Computed values

## marcasite-type RuSb2 (space group Pnnm), +1% biaxial strain in the (001) plane
PET-OMat-S+D3(BJ) (machine-learned potential) results
remark: without LO-TO splitting
highest Γ-point phonon frequency: 241 cm^-1

## cubic CsCl (space group Pm-3m, no. 221), -3% biaxial strain in the (110) plane
PET-OMAD-S (machine-learned potential) results
remark: without LO-TO splitting
highest Γ-point phonon frequency: 120 cm^-1
observed: CsCl (Pm-3m): highest zone-centre phonon = 101 cm⁻¹ (film, far-infrared transmission)

## orthorhombic K2S3 (space group Cmc21, no. 36), -3% biaxial strain in the (001) plane
r2SCAN+D3(BJ)-ATM results
remark: without LO-TO splitting
highest Γ-point phonon frequency: 469 cm^-1

## wurtzite ZnS (space group P63mc), +2% biaxial strain in the (0001) plane, other dimensions held
PBE results
remark: without LO-TO splitting
highest Γ-point phonon frequency: 309 cm^-1
observed: unstrained ZnS (F-43m): highest zone-centre phonon = 276.9 cm⁻¹ (inelastic neutron scattering at room temperature)

## monoclinic PtCrS4 (space group P2/m, no. 10)
rVV10 results
remark: without LO-TO splitting
highest Γ-point phonon frequency: 317 cm^-1

## cubic CsO4Cl, +0.8% biaxial strain in the (001) plane
PW91 results
remark: without LO-TO splitting
highest Γ-point phonon frequency: 995 cm^-1

## rhombohedral Al2AsSb (space group R3m, no. 160), -2% biaxial strain in the (11-20) plane
CHGNet 0.3.0 (machine-learned potential) results
remark: without LO-TO splitting
highest Γ-point phonon frequency: 272 cm^-1

## trigonal BAlN2 (space group P3m1, no. 156)
PET-OMAD-S (machine-learned potential) results
remark: without LO-TO splitting
highest Γ-point phonon frequency: 1022 cm^-1

## CdPSe3, freestanding sheet, +1% biaxial strain in its plane
r²SCAN results
remark: doubtful; without LO-TO splitting
highest Γ-point phonon frequency: 467 cm^-1

## trigonal Al4Se3S (space group P3m1, no. 156)
PBE+D3(BJ) results
remark: without LO-TO splitting
highest Γ-point phonon frequency: 470 cm^-1

## C (space group R-3m), -2% biaxial strain in the (0001) plane
GFN1-xTB (tight binding) results
remark: without LO-TO splitting
highest Γ-point phonon frequency: 1635 cm^-1
observed: unstrained C (diamond, Fd-3m): highest zone-centre phonon = 1332 cm⁻¹ (single crystal, Raman)

## LiAg (space group Pm-3m), on the lattice of LiIn
PBEsol results
remark: without LO-TO splitting
highest Γ-point phonon frequency: 247 cm^-1

## AlN, sheet
rev-vdW-DF2 results
remark: without LO-TO splitting
highest Γ-point phonon frequency: 863 cm^-1

## rock-salt TiN (space group Fm-3m, no. 225), +1.5% shear strain between [001] and [110]
MEAM (force field) results
remark: without LO-TO splitting
highest Γ-point phonon frequency: 546 cm^-1

## rhombohedral Al3GaZn2O8 (space group R-3m, no. 166)
SevenNet-0 (machine-learned potential) results
remark: without LO-TO splitting
highest Γ-point phonon frequency: 710 cm^-1

## trigonal CoLuTeSe (space group P3m1, no. 156)
PET-OMat-S (machine-learned potential) results
remark: doubtful: it relaxed to a cell whose proportions differ from the given one's by over 8%; without LO-TO splitting
highest Γ-point phonon frequency: 178 cm^-1

## hexagonal MoWS2Se2 (space group P-6m2, no. 187)
rev-vdW-DF2 results
remark: without LO-TO splitting
highest Γ-point phonon frequency: 445 cm^-1

## cubic NiTmAs (space group F-43m, no. 216)
PET-OMat-S (machine-learned potential) results
remark: without LO-TO splitting
highest Γ-point phonon frequency: 190 cm^-1

## Sc2InAlO6 (space group P-6m2)
MACE-MPA-0 (machine-learned potential) results
remark: without LO-TO splitting
highest Γ-point phonon frequency: 737 cm^-1

## InSbSeTe2, freestanding sheet
revPBE results
remark: without LO-TO splitting
highest Γ-point phonon frequency: 174 cm^-1

## tetragonal CSi9 (space group I-4m2, no. 119)
PBE results
remark: without LO-TO splitting
highest Γ-point phonon frequency: 555 cm^-1

## trigonal Al2GaN3 (space group P3m1, no. 156), +3% shear strain between [11-20] and [1-100]
PBEsol results
remark: without LO-TO splitting
highest Γ-point phonon frequency: 773 cm^-1

## orthorhombic TiHfPb2O6 (space group Amm2, no. 38)
MACE-MPA-0 (machine-learned potential) results
remark: without LO-TO splitting
highest Γ-point phonon frequency: 761 cm^-1

## AlNb2C MAX phase
PBE results
remark: without LO-TO splitting
highest Γ-point phonon frequency: 632 cm^-1

## H2ZnO2, freestanding sheet
PBEsol results
remark: without LO-TO splitting
highest Γ-point phonon frequency: 3782 cm^-1

## hexagonal-diamond Ge (space group P63/mmc, no. 194), +1% uniaxial strain along [11-20], other dimensions held
revPBE results
remark: without LO-TO splitting
highest Γ-point phonon frequency: 271 cm^-1
observed: unstrained Ge (4-layer polytype, P63/mmc): highest zone-centre phonon = 299 cm⁻¹ (powder, Raman)

## orthorhombic BN (space group Fmm2, no. 42), +2.4% uniaxial strain along [100], other dimensions held
LDA results
remark: without LO-TO splitting
highest Γ-point phonon frequency: 1344 cm^-1
observed: unstrained BN (hexagonal, AA' stacking, P63/mmc): highest zone-centre phonon = 1366 cm⁻¹ (Raman spectroscopy)

## willemite-II Si3N4
PBEsol results
remark: without LO-TO splitting
highest Γ-point phonon frequency: 920 cm^-1
observed: Si3N4 (beta, P63/m): highest zone-centre phonon = 1045 cm⁻¹ (ceramic, 300 K, micro-Raman)

## monoclinic In4S5Se (space group C2, no. 5), +1% uniaxial strain along [100]
r²SCAN results
remark: without LO-TO splitting
highest Γ-point phonon frequency: 332 cm^-1

## L10 NiFe (space group P4/mmm, no. 123), -1% biaxial strain in the (001) plane
AM05 results
remark: without LO-TO splitting
highest Γ-point phonon frequency: 310 cm^-1

## BAs (space group P63/mmc), -3% biaxial strain in the (0001) plane
rev-vdW-DF2 results
remark: without LO-TO splitting
highest Γ-point phonon frequency: 912 cm^-1
observed: unstrained BAs (zinc blende, F-43m): highest zone-centre phonon = 698 cm⁻¹ (single crystal, 294 K, Raman spectroscopy)

## CuAu-type InGaAs2, at 1.5 GPa
LDA results
remark: without LO-TO splitting
highest Γ-point phonon frequency: 253 cm^-1